Benchmark for NH5VSe2O7 (P21/m)

Volume
- calculated, r2SCAN: 10.34 Å³/atom
- calculated, r²SCAN+U: 10.32 Å³/atom
- experiment: 10.30 Å³/atom (diffraction)